Simulation summary

[HISS] ordered Sn0.125Ge0.125Si0.75 in No. 156, neutral oxygen at an interstitial site (O(i)), 32 atoms per supercell: theoretical widest gap near the Fermi level = 0.509 eV, theoretical gap between filled and empty levels = 0.509 eV
[HSE06 hybrid DFT] Cu2GeS2Te in Imm2, P substituting for S, 1 in 10: theoretical widest gap near the Fermi level = 0.864 eV, theoretical gap between filled and empty levels = 0.000 eV
[r2SCAN meta-GGA] ordered Cd0.25Zn0.75O in No. 31, oxygen-site bromine (Br(O)) (site 1 of 3), on 1 of 16 sublattice sites: theoretical widest gap near the Fermi level = 0.825 eV, theoretical gap between filled and empty levels = 0.000 eV [experimental value: Cd0.25Zn0.75O (alloy, P63mc): band gap = 2.46 eV (film, near-band-edge luminescence)]
[HSE06 hybrid DFT] monoclinic ZnAs2, zinc-site silver (Ag(Zn)) (site 1 of 2), on 1 of 16 sublattice sites: theoretical widest gap near the Fermi level = 0.572 eV, theoretical gap between filled and empty levels = 0.000 eV [experimental value: undoped ZnAs2 (monoclinic, P21/c): band gap = 1.05 eV (exciton optical spectroscopy)]
[HSE12s] TiSnS3Se, two-dimensional crystal: theoretical widest gap near the Fermi level = 1.381 eV, theoretical gap between filled and empty levels = 1.381 eV
[HSE06 hybrid DFT] chalcopyrite ZnSiP2, zinc-site platinum (Pt(Zn)), doped with 12.5% platinum: theoretical widest gap near the Fermi level = 1.154 eV, theoretical gap between filled and empty levels = 0.000 eV [experimental value: undoped ZnSiP2 (chalcopyrite, I-42d): band gap = 2.05 eV (single crystal, 298 K, approximate value)]
[HSE06 hybrid DFT] rhombohedral BaTiO3, barium-site cesium (Cs(Ba)), on 1 of 7 sublattice sites: theoretical widest gap near the Fermi level = 4.019 eV, theoretical gap between filled and empty levels = 0.000 eV [experimental value: undoped BaTiO3 (tetragonal perovskite): band gap = 3.2 eV (approximate value)]
[HSE06 hybrid DFT] Mg3CdZn3O7 in No. 8, neutral zinc monovacancy (V(Zn)) (site 3 of 3), 28 atoms per supercell: theoretical widest gap near the Fermi level = 1.129 eV, theoretical gap between filled and empty levels = 0.759 eV, net spin moment of the cell = 2 μB, largest spin moment on one atom = 0.729 μB
[HSE06 hybrid DFT] LuTaO4 in No. 13, oxygen-site sulfur (S(O)) (4-fold site), on 1 of 16 sublattice sites: theoretical widest gap near the Fermi level = 4.959 eV, theoretical gap between filled and empty levels = 4.959 eV
[HISS] GeBi4Te7 in No. 164, bismuth-site erbium (Er(Bi)) (site 2 of 2), on 1 of 12 sublattice sites (remark: doubtful): theoretical widest gap near the Fermi level = 1.157 eV [experimental value: undoped GeBi4Te7 (layered, alternating Bi2Te3 quintuple and GeBi2Te4 septuple layers, PbBi4Te7 type, P-3m1): band gap = 0.17 eV (single crystal, 23 K, ARPES)]
[HSE06 hybrid DFT] Al7P4Sb3 in No. 146: theoretical widest gap near the Fermi level = 1.878 eV, theoretical gap between filled and empty levels = 1.878 eV
[B3PW91] LiSc2NbO6 in No. 146: theoretical widest gap near the Fermi level = 5.798 eV, theoretical gap between filled and empty levels = 5.798 eV
[DD-r2SCANH+SOC] MgCu2SiTe4 in No. 121: theoretical widest gap near the Fermi level = 1.416 eV, theoretical gap between filled and empty levels = 1.416 eV
[HISS] Pd2GeO6, oxygen-site arsenic (As(O)) (next to 2 Ge and 1 Pd) in a sheet, on 1 of 30 sublattice sites: theoretical widest gap near the Fermi level = 1.880 eV, theoretical gap between filled and empty levels = 1.880 eV, net spin moment of the cell = 1 μB, largest spin moment on one atom = 0.395 μB
[HSE06 hybrid DFT] KH8N3 in No. 20, neutral hydrogen monovacancy (V(H)) (site 1 of 4), 48 atoms per supercell: theoretical widest gap near the Fermi level = 2.728 eV, theoretical gap between filled and empty levels = 2.728 eV, net spin moment of the cell = 1 μB, largest spin moment on one atom = 0.293 μB
[TASK] GaAl2BP4 in P3m1: theoretical widest gap near the Fermi level = 1.394 eV, theoretical gap between filled and empty levels = 1.394 eV
[HSE06 hybrid DFT] SrSc2O4 in Cmcm: theoretical widest gap near the Fermi level = 4.464 eV, theoretical gap between filled and empty levels = 4.464 eV
[HSE06 hybrid DFT] baddeleyite TiO2, titanium-site yttrium (Y(Ti)), on 1 of 8 sublattice sites (remark: doubtful: this method may have relaxed the cell to another structure than the given one): theoretical widest gap near the Fermi level = 3.870 eV [experimental value: undoped TiO2 (phase not stated): band gap = 3.0 eV (298 K)]
[HSE06 hybrid DFT] ordered In0.8Ga0.2P0.8As0.2 in No. 119, neutral arsenic on the indium site (As(In)) (next to 4 P), 30 atoms per supercell: theoretical widest gap near the Fermi level = 0.635 eV, theoretical gap between filled and empty levels = 0.635 eV
[HSE06 hybrid DFT] MgZnS2 in P3m1, Cu substituting for Mg, 1 in 9 (remark: doubtful: the cells may be in different spin or electronic states, so their differences needn't come from the stated change): theoretical widest gap near the Fermi level = 2.518 eV, theoretical gap between filled and empty levels = 0.805 eV, largest spin moment on one atom = 0.516 μB
[RS-DDH] MgC2 in No. 136, magnesium-site barium (Ba(Mg)), on 1 of 8 sublattice sites: theoretical widest gap near the Fermi level = 3.983 eV, theoretical gap between filled and empty levels = 3.983 eV
[DD-PBE0] Cd2ZnS3 in No. 8, sulfur-site phosphorus (P(S)) (site 5 of 6), on 1 of 18 sublattice sites: theoretical widest gap near the Fermi level = 1.497 eV, net spin moment of the cell = 1 μB, largest spin moment on one atom = 0.307 μB
[HSE06 hybrid DFT] KCr3O8 in No. 2: theoretical widest gap near the Fermi level = 2.910 eV, theoretical gap between filled and empty levels = 2.910 eV, largest spin moment on one atom = 2.527 μB
[r2SCAN meta-GGA] CsC in Pnma, B substituting for C (6-fold site), 1 in 16 (remark: doubtful): theoretical widest gap near the Fermi level = 1.916 eV
[M06-SX] In5GaP5As in No. 25, neutral indium monovacancy (V(In)) (site 3 of 5), 24 atoms per supercell: theoretical widest gap near the Fermi level = 0.937 eV, theoretical gap between filled and empty levels = 0.000 eV
[HSE06 hybrid DFT] MnSbS2Cl in No. 62, sulfur-site selenium (Se(S)) (5-fold site), on 1 of 16 sublattice sites (remark: not the ground state): theoretical widest gap near the Fermi level = 2.106 eV, theoretical gap between filled and empty levels = 2.106 eV, net spin moment of the cell = 40 μB, largest spin moment on one atom = 4.570 μB
[vdW-DF3-opt1] RbK2Cu3As2 in No. 166: theoretical widest gap near the Fermi level = 1.094 eV, theoretical gap between filled and empty levels = 1.094 eV
[HSE06 hybrid DFT] AgHg2AlS4 in No. 121: theoretical widest gap near the Fermi level = 1.574 eV, theoretical gap between filled and empty levels = 1.574 eV
[HSE06 hybrid DFT] VPt2SSe5, neutral selenium monovacancy (v(Se)) (site 5 of 5) in a sheet, 27 atoms per supercell: theoretical widest gap near the Fermi level = 1.119 eV, theoretical gap between filled and empty levels = 1.119 eV, net spin moment of the cell = 3 μB, largest spin moment on one atom = 1.228 μB
[r2SCAN+rVV10] ScGa2N3 in Cmc21, Hg substituting for Ga (site 2 of 2), 1 in 8: theoretical widest gap near the Fermi level = 2.023 eV, theoretical gap between filled and empty levels = 0.000 eV
[HSE06 hybrid DFT] Pb3SnSe2Te2 in No. 160: theoretical widest gap near the Fermi level = 0.744 eV, theoretical gap between filled and empty levels = 0.744 eV
[DFT-LDA] ordered CaSe0.5Te0.5 in No. 123, selenium-site arsenic (As(Se)), doped with 10% arsenic: theoretical widest gap near the Fermi level = 1.448 eV, theoretical gap between filled and empty levels = 0.000 eV